Simulation summary

At the r2SCAN level, rhombohedral perovskite LaCuO3 (+2.4% uniaxial deformation along [11-20]) (remark: without LO-TO splitting) shows a highest zone-center phonon frequency of 590 cm-1.

At the PBEsol level, monoclinic RuPt5 (C2/m) (remark: without LO-TO splitting) shows a highest zone-center phonon frequency of 209 cm-1.

At the PBEsol level, hexagonal MgRhGa (P-62m) (remark: without LO-TO splitting) shows a highest zone-center phonon frequency of 253 cm-1.

According to r2SCAN, tetragonal lithium zinc phosphate (I-4) (-0.5% uniaxial deformation along [100]) (remark: without LO-TO splitting) has a highest zone-center phonon frequency of 1026 cm-1.

At the r2SCAN level, In2S3 (R-3c) (-3% biaxial strain in the (11-20) plane, other dimensions held) (remark: without LO-TO splitting) shows a highest zone-center phonon frequency of 380 cm-1. In the lab, unstrained In2S3 (beta, I41/amd) shows a highest zone-centre phonon of 368 cm⁻¹ (300 K, Raman).

At the r2SCAN level, hexagonal LiSrP (P-6m2) (remark: without LO-TO splitting) shows a highest zone-center phonon frequency of 426 cm-1.

According to r2SCAN+D3(BJ), trigonal InGa3Te3S (P3m1) (at 2 GPa) (remark: without LO-TO splitting) has a highest zone-center phonon frequency of 302 cm-1.

According to r2SCAN, orthorhombic Mg2Cd2SeTe3 (Fmm2) (remark: without LO-TO splitting) has a highest zone-center phonon frequency of 271 cm-1.

According to MACE-MPA-0+D3(BJ) (machine-learned potential), thortveitite-type scandium pyrogermanate (C2/m) (biaxially strained by -0.75% in the (100) plane) (remark: without LO-TO splitting) has a highest zone-center phonon frequency of 948 cm-1.

According to r2SCAN, rhombohedral MgCd2Hg2Se5 (R3m) (remark: without LO-TO splitting) has a highest zone-center phonon frequency of 292 cm-1.

At the HSE06 level, chalcopyrite copper gallium disulfide (remark: without LO-TO splitting) shows a highest zone-center phonon frequency of 364 cm-1. In the lab, CuGaS2 (I-42d) shows a highest zone-centre phonon of 372 cm⁻¹ (chalcopyrite, Raman spectroscopy).

According to PBEsol, hexagonal ditungsten nitride (P63/mmc) (biaxially strained by -0.8% in the (0001) plane) (remark: without LO-TO splitting) has a highest zone-center phonon frequency of 586 cm-1.

According to r2SCAN, Ba10CaLa (I4/mmm) (+1% biaxial strain in the (100) plane) (remark: without LO-TO splitting) has a highest zone-center phonon frequency of 108 cm-1.

At the PET-MAD-S 1.6 (machine-learned potential) level, CaTiPt2In (I-4m2) (remark: without LO-TO splitting) shows a highest zone-center phonon frequency of 233 cm-1.

According to SevenNet-0 (machine-learned potential), PbRuTeO6 (P312) (+2% biaxial strain in the (0001) plane) (remark: without LO-TO splitting) has a highest zone-center phonon frequency of 555 cm-1.

At the r2SCAN level, monoclinic Pb2MgSnSe4 (P2/m) (+2.25% uniaxial deformation along [010]) (remark: without LO-TO splitting) shows a highest zone-center phonon frequency of 176 cm-1.

At the PBEsol level, tetragonal Sc3Ni2Cd (P4/mmm) (remark: without LO-TO splitting) shows a highest zone-center phonon frequency of 259 cm-1.

At the HSE06 level, Ta3AlC2 MAX phase (at 16 GPa) (remark: without LO-TO splitting) shows a highest zone-center phonon frequency of 774 cm-1.

According to r2SCAN, rhombohedral Pb4Ge3Sn (R3m) (remark: without LO-TO splitting) has a highest zone-center phonon frequency of 230 cm-1.

At the BEEF-vdW level, trigonal manganese ditelluride (P-3m1) (same cell size and shape as VTe2) (remark: doubtful: it relaxed to a cell whose proportions differ from the given one's by over 8%; without LO-TO splitting) shows a highest zone-center phonon frequency of 236 cm-1. When unstrained MnTe2 (Pa-3) is measured, the highest zone-centre phonon is 183 cm⁻¹ (single crystal, polarised Raman scattering).

At the r2SCAN level, rhombohedral magnesium nitride (R-3c) (+1% uniaxial deformation along [0001]) (remark: without LO-TO splitting) shows a highest zone-center phonon frequency of 568 cm-1.

At the PBEsol level, Ti3Mn (Immm) (remark: without LO-TO splitting) shows a highest zone-center phonon frequency of 271 cm-1.

According to PBEsol, orthorhombic TaNbCN (Pmma) (remark: without LO-TO splitting) has a highest zone-center phonon frequency of 775 cm-1.

At the PBEsol level, orthorhombic Mo2B3 (Imm2) (remark: without LO-TO splitting) shows a highest zone-center phonon frequency of 815 cm-1.